First-principles data

crystal  space group  system  functional  remark  result  expt.
TaIr5  Cmmm, No. 65  biaxial ε∥ = +1.5%, (001) plane  HSE06 hybrid DFT  -  density of states within about 0.2 eV of the Fermi level 0.395 states/eV per atom; energy relative to the unstrained cell 12.70 meV/atom; mean in-plane stress, positive in tension 9.117 GPa  -
Sr2LaSi6  P6/mmm  -  DFT (PBEsol)  -  energy of formation -0.5 eV/atom  -
ordered RbIBr0.5Cl0.5  Cm, No. 8  -  HISS  -  volume 45 Å³/atom  -
NbTi2Se6  R-3  -  rVV10  -  energy of formation -1.0 eV/atom  -
TaMo5  P-1, No. 2  -  r²SCAN+SOC  -  volume 16 Å³/atom  -
Mg3Zn2O5  C2/m  -1.5% biaxial strain in the (010) plane  MACE-MPA-0 (machine-learned potential)  -  lowest optical phonon at the zone centre (negative if imaginary) 132.6 cm⁻¹  -
Ca2RhPt3  R-3m, No. 166  -  SCAN+rVV10  -  energy of formation -1.0 eV/atom  -
ordered Cd0.5Mg0.5S0.5Se0.5  P-4m2, No. 115  -  AM05  -  volume 26 Å³/atom  -
Sc3Co6In2Ga  C2/m  -  r2SCAN meta-GGA  -  lowest optical phonon at the zone centre (negative if imaginary) 99.34 cm⁻¹  -
CsKNa2Te2  P4mm  -  DD-RSH-CAM  -  computed band gap 3.3 eV  -
Cu3Au-type MnNi3  -  -  HISS  -  volume 12 Å³/atom  volume 11.60 Å³/atom (diffraction)
ordered Si0.5Ge0.5N  Pmn21, No. 31  -  DFT (PBEsol)  -  longitudinal speed of sound in a polycrystal 7.595 km/s; transverse speed of sound in a polycrystal 4.168 km/s; elastic Debye temperature 578.8 K  -
Hf3Nb5Ru4  I4/mmm  -1% uniaxial strain along [001]  r2SCAN meta-GGA  -  computed band gap 0.0 eV  -
strontium thioaluminate (SrAl2S4)  I422, No. 97  -  EV93  -  hole mass (harmonic mean over directions) 1.568 m_e  -
La6InPb3  Pmm2, No. 25  -  HSE06 hybrid DFT  doubtful: it relaxed to a cell whose proportions differ from the given one's by over 8%  energy of formation -0.6 eV/atom  -
TiV2Ga3  Cmmm, No. 65  -  HSE06 hybrid DFT  -  volume 14 Å³/atom  -